According to HSE, Bi substituting for Te in HgZnSeTe (R3m) (1 in 7) has a largest on-site spin moment of 0.440 μ_B.

At the DFT-LDA level, a slab cut parallel to the (001) plane of MgMnGe (thickness ≈ 13 Å, Cd substituted for the outermost Mg) shows a largest on-site spin moment of 1.952 μ_B.

According to GGA-PBEsol, the (11-20) surface of TiN (titanium nitride) (#187) (thickness t = 5.7 Å) (remark: doubtful) has a largest on-site spin moment of 0.236 μ_B.

According to HSE, CeTe (Fm-3m) has a largest on-site spin moment of 0.998 μ_B. In experiments on it, the ordered moment is 0.3 μB (for Ce, at a low temperature).

At the HSE level, a perovskite calcium ruthenium trioxide(1 0 0) slab (thickness t = 11.1 Å) shows a largest on-site spin moment of 1.091 μ_B.

At the AM05 level, HfTi2VO8 (#2) shows a largest on-site spin moment of 0.892 μ_B.

According to r²SCAN, a neutral Y vacancy in NaYS2 (sodium yttrium sulfide) (#166) (supercell of 28 atoms) has a largest on-site spin moment of 0.268 μ_B.

According to DFT-LDA, a MnNiAlSi(1 1 0) slab (#216) (thickness t = 4.0 Å) has a largest on-site spin moment of 3.474 μ_B.

According to GGA-PBEsol, N substituting for O (site 3 of 3) in Pb2ZrGeO6 (I4mm) (8.33% N) (remark: doubtful) has a largest on-site spin moment of 0.261 μ_B.

According to r²SCAN, O'3-sodium nickel oxide (#12) has a largest on-site spin moment of 0.847 μ_B. In experiments on NaNiO2 (C2/m), the ordered moment is 1 μB (monoclinic Jahn-Teller distorted layered structure, powder, for Ni, neutron diffraction).

At the optB86b-vdW+U level, Ni4TiSiO8 (#216) shows a largest on-site spin moment of 1.784 μ_B.

At the LDA+U level, the (11-20) surface of CuCrS2 (copper chromium disulfide) (#160) (thickness t = 7.0 Å) shows a largest on-site spin moment of 3.214 μ_B.